Simulation summary

| formula | space group | case | method | remark | result | experimental value |
|---|---|---|---|---|---|---|
| Mn2FePd | P4/mmm | - | SevenNet-l3i5 (machine-learned potential) | - | G_VRH 47.63 GPa; Hill-averaged Young's modulus 131.3 GPa; elastic stiffness c11 209.8 GPa; elastic stiffness c12 132.5 GPa; elastic stiffness c13 177.3 GPa; elastic stiffness c33 299.4 GPa | - |
| alpha-aluminium arsenate | - | under biaxial strain of +3% in the (0001) plane | HSE03 | - | calculated bandgap energy 5.32 eV | - |
| Sn2GeSi5 | P3m1 | - | DFT-PBEsol | - | lowest ω_opt(Γ) (< 0 if imaginary) 31.31 cm-1 | - |
| tetragonal Gd2CuO4 (gadolinium cuprate) | #139 | under biaxial strain of -1.5% in the (001) plane | MACE-MPA-0 (machine-learned potential) | - | E(ε) − E(0) 7.080 meV/atom; average in-plane normal stress (+ tensile, − compressive) -5.933 GPa | - |
| monoclinic GeSi2N4 | #11 | under biaxial strain of -3% in the (001) plane | DFT-PBEsol | - | cell length a 7.533 angstrom; unit cell dimension b 2.886 angstrom; unit-cell parameter c 7.893 angstrom; density ρ 4.067 g/cm^3; average distance from each atom to its closest neighbor 1.737 angstrom; shortest Si nearest-neighbour distance 1.722 angstrom | - |
| trigonal Mg3SSe2 | #156 | uniaxial [11-20] strain of -1% | GW (G₀W₀@PBE) | - | calculated direct band gap 3.854 eV | - |
| Nb2O5 | Pbam | +1.5% biaxial strain in the (001) plane | DFT-PBE | - | cell length a 5.825 angstrom; unit cell dimension b 12.32 angstrom; unit-cell parameter c 3.608 angstrom; density ρ 3.409 g/cm^3; average distance from each atom to its closest neighbor 1.857 angstrom; shortest Nb nearest-neighbour distance 1.801 angstrom | unstrained Nb2O5 (phase not stated): density = 4.55 g/cm³ |
| Sn2GeC | P-4m2 | +1% biaxial strain in the (001) plane | DFT-r2SCAN | - | mean atomic volume 22.2 Å^3/atom | - |
| monoclinic SnSiO4 | #7 | under biaxial strain of +4.5% in the (001) plane | DFT-r2SCAN | - | m_h* (harmonic average over directions) 5.303 m₀; E(ε) − E(0) 5.448 meV/atom; average in-plane normal stress (+ tensile, − compressive) 1.398 GPa | - |
| orthorhombic WMo3S8 | #25 | shear strain of +5.4% between the [100] and [010] directions | GFN1-xTB (tight binding) | doubtful: it relaxed to a cell whose proportions differ from the given one's by over 8% | calculated direct band gap 1.258 eV | - |
| W3S4Se2 | - | ultrathin sheet | DFT (LDA) | doubtful | ionization potential (IP) 5.45 eV | - |
| orthorhombic ThOs2B2 | #70 | under biaxial strain of +1.5% in the (010) plane, other dimensions fixed | SevenNet-l3i5 (machine-learned potential) | - | lowest ω_opt(Γ) (< 0 if imaginary) 44.33 cm-1 | - |
| orthorhombic antimony triselenide | - | under biaxial strain of +1% in the (100) plane | HSE06@PBE | - | calculated direct band gap 1.467 eV | unstrained Sb2Se3 (orthorhombic, Pnma): smallest direct gap = 1.17 eV (298 K) |
| rhombohedral La2Ag4PbGa | #166 | - | DFT (LDA) | - | calculated bandgap energy 0.00 eV | - |
| orthorhombic KGaOSe | #25 | - | PW91 | doubtful: it includes the strain energy of another functional's geometry | formation enthalpy -1.17 eV per atom | - |
| Al3B5N8 | Pmm2 | - | vdW-DF-cx | doubtful: it includes the strain energy of another functional's geometry | formation enthalpy -1.06 eV per atom | - |
| Zr5TaC4 | P3m1 | - | PET-OMat-S (machine-learned potential) | - | formation enthalpy -0.69 eV per atom | - |
| tetragonal Pb2CuH6 | #139 | - | DFT-r2SCAN | - | DOS at the Fermi level 0.132 states/eV per atom | - |
| trigonal Al3AsSb2 | #156 | under biaxial strain of -1.5% in the (11-20) plane | DFT-PBE | without LO-TO splitting | highest phonon wavenumber at q = 0 (without LO–TO splitting) 354 cm-1 | - |
| cubic Pt3Al | #221 | under biaxial strain of +0.8% in the (001) plane | MEAM (force field) | - | E(ε) − E(0) 1.503 meV/atom; average in-plane normal stress (+ tensile, − compressive) 2.033 GPa | - |
| orthorhombic Bi2WO6 (BWO) | #41 | uniaxial [001] strain of +1.6% | SevenNet-0 (machine-learned potential) | - | E(ε) − E(0) 1.337 meV/atom; stress along the uniaxial loading direction (positive for tension) 1.803 GPa | - |
| tetragonal Cd4CCl4 | #139 | - | DFT-r2SCAN | - | formation enthalpy -0.48 eV per atom | - |
| tetragonal AgCuMn2Sb2 | #115 | under biaxial strain of +1.5% in the (001) plane, other dimensions fixed | DFT-PBEsol | - | average distance from each atom to its closest neighbor 2.730 angstrom; shortest Ag nearest-neighbour distance 2.819 angstrom; maximum first-shell bond length around silver 2.905 angstrom | - |
| greenockite (cadmium sulphide) | - | - | AM05 | - | bulk modulus B_0 56 GPa | bulk modulus = 59 GPa (hexagonal, 293 K, polycrystal average from single-crystal data) |
| monoclinic YScGa2N4 | #8 | - | PET-OMAD-S (machine-learned potential) | - | mean atomic volume 11.4 Å^3/atom | - |
| Mg4TeSe3 | P-43m | - | TASK | - | calculated bandgap energy 4.09 eV | - |
| PbGeCO | P3m1 | on the lattice of PbSnCO | HSEsol | - | calculated direct band gap 1.677 eV | - |
| simple cubic Bi | Pm-3m | - | DFT-PBE | - | mean atomic volume 35.6 Å^3/atom | Bi (R-3m): volume = 34.99 Å³/atom (4 K, diffraction) |
| CoZn2O3 | Cm | - | DFT-PBEsol | - | cell length a 5.560 angstrom; unit cell dimension b 9.620 angstrom; unit-cell parameter c 3.191 angstrom; density ρ 5.647 g/cm^3; average distance from each atom to its closest neighbor 1.952 angstrom; β angle of the conventional unit cell 125.0 ° | - |
| orthorhombic Mo3ReS8 | #44 | uniaxial [100] strain of +1.2% | GFN1-xTB (tight binding) | doubtful: it relaxed to a cell whose proportions differ from the given one's by over 8% | DOS within ~0.4 eV of E_F 0.225 states/eV per atom; E(ε) − E(0) 0.924 meV/atom; stress along the uniaxial loading direction (positive for tension) 1.312 GPa | - |
| Rb5AgTe3 | P-62m | - | DFT (LDA) | - | mean atomic volume 42.3 Å^3/atom | - |
| CrTi3MoN5 | I4mm | - | PET-OMat-S (machine-learned potential) | not the ground state; without LO-TO splitting | highest phonon wavenumber at q = 0 (without LO–TO splitting) 629 cm-1 | - |